{"compound": "Fe2Mo3O8", "space_group": "P63mc", "method": "PBE+U", "atomic volume [Å^3/atom]": 13, "experiment": "volume = 11.20 Å³/atom (diffraction)"}
{"compound": "triclinic CuWO4", "space_group": "P-1", "method": "HSEsol", "atomic volume [Å^3/atom]": 11, "experiment": "volume = 11.02 Å³/atom (diffraction)"}
{"compound": "LaAu", "space_group": "Pnma, orthorhombic", "method": "PBEsol", "atomic volume [Å^3/atom]": 26}
{"compound": "B20 manganese monosilicide", "space_group": "P2_13, cubic", "method": "PBEsol", "atomic volume [Å^3/atom]": 11, "experiment": "volume = 11.82 Å³/atom (diffraction)"}
{"compound": "Sr2Si5N8", "space_group": "Pmn2_1, orthorhombic", "method": "r2SCAN+rVV10", "atomic volume [Å^3/atom]": 12}
{"compound": "CuAs2O4", "space_group": "P42/mbc", "method": "AM05", "atomic volume [Å^3/atom]": 16, "experiment": "volume = 14.69 Å³/atom (diffraction)"}
{"compound": "CaTiSiO5", "space_group": "C2/c", "method": "PBE", "atomic volume [Å^3/atom]": 12, "experiment": "volume = 11.43 Å³/atom (diffraction)"}
{"compound": "orthorhombic BaZn2As2", "method": "HSE06", "atomic volume [Å^3/atom]": 23, "experiment": "volume = 23.19 Å³/atom (diffraction)"}
{"compound": "DyCuGe", "space_group": "P6_3mc, hexagonal", "method": "r2SCAN+D4", "atomic volume [Å^3/atom]": 18}
{"compound": "BaLa2ZnO5", "space_group": "I4/mcm, tetragonal", "method": "r2SCANh", "atomic volume [Å^3/atom]": 15, "experiment": "volume = 15.38 Å³/atom (diffraction)"}
{"compound": "delafossite silver indium oxide", "method": "revPBE+D3", "atomic volume [Å^3/atom]": 15, "experiment": "volume = 14.63 Å³/atom (diffraction)"}
{"compound": "LuN (lutetium nitride)", "space_group": "Fm-3m, cubic", "method": "RPBE", "atomic volume [Å^3/atom]": 14, "experiment": "volume = 13.53 Å³/atom (diffraction)"}
{"compound": "tetragonal SrC2", "space_group": "I4/mmm", "method": "optB88-vdW", "atomic volume [Å^3/atom]": 19, "experiment": "volume = 19.09 Å³/atom (diffraction)"}
{"compound": "InSb2S4Cl", "space_group": "C2/m, monoclinic", "method": "r2SCAN", "atomic volume [Å^3/atom]": 25, "experiment": "volume = 24.32 Å³/atom (293 K, diffraction)"}
{"compound": "L12 LaPd3", "space_group": "Pm-3m, cubic", "method": "PBE+D3", "atomic volume [Å^3/atom]": 18, "experiment": "volume = 18.98 Å³/atom (diffraction)"}
{"compound": "rock-salt ThN", "space_group": "Fm-3m", "method": "MS2", "atomic volume [Å^3/atom]": 17, "experiment": "volume = 17.01 Å³/atom (diffraction)"}
{"compound": "Ti2Ag", "space_group": "I4/mmm, tetragonal", "method": "AM05", "atomic volume [Å^3/atom]": 17}
{"compound": "ZnBr2 (zinc bromide)", "space_group": "I4_1/acd, tetragonal", "method": "BLYP", "remark": "it relaxed far from the starting structure", "atomic volume [Å^3/atom]": 44, "experiment": "volume = 29.42 Å³/atom (diffraction)"}
{"compound": "CaSnSiO5", "space_group": "C2/c, monoclinic", "method": "r2SCAN", "atomic volume [Å^3/atom]": 12, "experiment": "volume = 12.13 Å³/atom (300 K, diffraction)"}
{"compound": "Tl2SnS3", "space_group": "C2/m, monoclinic", "method": "r2SCANh", "atomic volume [Å^3/atom]": 28, "experiment": "volume = 27.15 Å³/atom (diffraction)"}
{"compound": "rock-salt praseodymium arsenide", "method": "B3LYP", "atomic volume [Å^3/atom]": 29, "experiment": "volume = 26.96 Å³/atom (diffraction)"}
{"compound": "AlB2-type zirconium diboride", "method": "SCAN", "atomic volume [Å^3/atom]": 10, "experiment": "volume = 10.18 Å³/atom (diffraction)"}
{"compound": "NaCl-type silver(I) fluoride", "method": "revTPSS", "atomic volume [Å^3/atom]": 15, "experiment": "volume = 14.89 Å³/atom (diffraction)"}
{"compound": "PtSe2 (platinum diselenide)", "space_group": "P-3m1, trigonal", "method": "rVV10", "atomic volume [Å^3/atom]": 22, "experiment": "volume = 20.18 Å³/atom (diffraction)"}
{"compound": "KTP-type rubidium titanyl arsenate", "method": "HSE06+D3", "atomic volume [Å^3/atom]": 15, "experiment": "volume = 14.78 Å³/atom (10 K, diffraction)"}
{"compound": "cubic triniobium tin", "method": "SCAN", "atomic volume [Å^3/atom]": 19, "experiment": "volume = 18.49 Å³/atom (diffraction)"}
{"compound": "Hg2SO4 (mercury(I) sulfate)", "space_group": "P2/c, monoclinic", "method": "HSEsol", "atomic volume [Å^3/atom]": 17, "experiment": "volume = 16.61 Å³/atom (diffraction)"}
{"compound": "CsVO3", "space_group": "Pbcm", "method": "PBE+U", "remark": "it relaxed far from the starting structure", "atomic volume [Å^3/atom]": 23, "experiment": "volume = 19.11 Å³/atom (diffraction)"}
{"compound": "calcium ferrite-type strontium indate", "method": "vdW-DF2", "atomic volume [Å^3/atom]": 14, "experiment": "volume = 13.10 Å³/atom (diffraction)"}
{"compound": "ZnSb2O6 (zinc antimonate)", "space_group": "P4_2/mnm, tetragonal", "method": "r2SCAN+D4", "atomic volume [Å^3/atom]": 11, "experiment": "volume = 11.19 Å³/atom (diffraction)"}
{"compound": "D024 ZrPd3", "space_group": "P6_3/mmc, hexagonal", "method": "LDA", "atomic volume [Å^3/atom]": 15, "experiment": "volume = 15.74 Å³/atom (diffraction)"}
{"compound": "marcasite-type osmium diantimonide", "method": "BLYP", "atomic volume [Å^3/atom]": 24, "experiment": "volume = 20.95 Å³/atom (diffraction)"}